{"formula": "monoclinic gallium tribromide (GaBr₃)", "sg": "P2₁/c, monoclinic", "xc": "r2SCAN+D4", "E_f [eV/atom]": -0.92, "experiment": "GaBr3 (phase not stated): formation enthalpy -92.4 kcal/mol (298 K)"}
{"formula": "TbVO4", "sg": "I41/amd", "xc": "BEEF-vdW", "E_f [eV/atom]": -3.07}
{"formula": "orthorhombic Cs₂Cd₃Te₄", "sg": "Ibam, orthorhombic", "xc": "PBEsol", "E_f [eV/atom]": -0.69}
{"formula": "Heusler Fe₂MnSi", "xc": "HSEsol", "E_f [eV/atom]": -0.02}
{"formula": "tetragonal CoGa₃", "sg": "P4₂/mnm, tetragonal", "xc": "RPBE", "E_f [eV/atom]": -0.23, "experiment": "formation enthalpy -0.3047 eV/atom (powder, 298 K, direct synthesis calorimetry)"}
{"formula": "rock-salt lanthanum monosulfide", "xc": "r2SCAN0", "E_f [eV/atom]": -2.52, "experiment": "formation enthalpy -464.42 kJ/mol, or -2.4067 eV/atom (298 K)"}
{"formula": "double perovskite barium nickel tungstate", "xc": "LDA", "E_f [eV/atom]": -2.64}
{"formula": "monoclinic Ca₂AlTaO₆", "sg": "P2₁/c, monoclinic", "xc": "r2SCANh", "E_f [eV/atom]": -3.38}
{"formula": "cryolite-type potassium hexafluoroyttrate", "sg": "P2₁/c, monoclinic", "xc": "revTPSS", "E_f [eV/atom]": -3.29}
{"formula": "calcite-type manganese carbonate", "xc": "vdW-DF3-opt2", "E_f [eV/atom]": -1.54, "experiment": "formation enthalpy -211 kcal/mol (298 K, precipitated)"}
{"formula": "spinel CuRh₂S₄", "xc": "OFR2", "E_f [eV/atom]": -0.53}
{"formula": "tetragonal lanthanum copper oxytelluride (LaCuOTe)", "sg": "P4/nmm, tetragonal", "xc": "r2SCAN+rVV10", "E_f [eV/atom]": -2.11}
{"formula": "D022 tantalum trialuminide", "xc": "LAK", "E_f [eV/atom]": -0.37, "experiment": "formation enthalpy -95.3 kJ/mol, or -0.247 eV/atom (298 K, Knudsen effusion mass spectrometry)"}
{"formula": "hexagonal iridium trisilicide (IrSi₃)", "sg": "P6₃mc, hexagonal", "xc": "revTPSS", "E_f [eV/atom]": 0.04}
{"formula": "beta-sodium ferrite", "xc": "BEEF-vdW, with its ensemble's spread", "E_f [eV/atom]": -1.59, "experiment": "formation enthalpy -698.3 kJ/mol (orthorhombic, 298 K)"}
{"formula": "perovskite YTiO₃", "sg": "Pnma, orthorhombic", "xc": "HSEsol", "E_f [eV/atom]": -3.53}
{"formula": "AlB2-type manganese diboride", "xc": "vdW-DF3-opt2", "E_f [eV/atom]": -0.31, "experiment": "formation enthalpy -94.14 kJ/mol, or -0.3252 eV/atom (298 K)"}
{"formula": "1T-germanium diiodide", "xc": "MS2", "E_f [eV/atom]": -0.26, "experiment": "formation enthalpy -92 kJ/mol (298 K)"}
{"formula": "monoclinic lead sesquioxide (Pb₂O₃)", "sg": "P2₁/c, monoclinic", "xc": "vdW-DF-cx", "E_f [eV/atom]": -1.03, "experiment": "formation enthalpy -491.7 kJ/mol (298 K)"}
{"formula": "rhombohedral titanium trifluoride", "sg": "R-3c, rhombohedral", "xc": "PET-OMATPES (a learned potential that was trained on r2SCAN), at its own relaxed structure and not DFT's", "remark": "in space group Pm-3m", "E_f [eV/atom]": -3.62, "experiment": "formation enthalpy -1435.5 kJ/mol (298.15 K)"}
{"formula": "zircon-type holmium orthovanadate", "xc": "r2SCANh", "E_f [eV/atom]": -3.33}
{"formula": "B20 MnSi", "sg": "P213", "xc": "PBE", "E_f [eV/atom]": -0.45, "experiment": "formation enthalpy -58.8 kJ/mol, or -0.305 eV/atom (298 K)"}
{"formula": "cubic rubidium hexabromostannate", "xc": "AM05", "E_f [eV/atom]": -1.20}
{"formula": "orthorhombic calcium zirconate", "xc": "MS2", "E_f [eV/atom]": -3.41, "experiment": "formation enthalpy -1767 kJ/mol (298 K, Kubaschewski's thermochemical tables)"}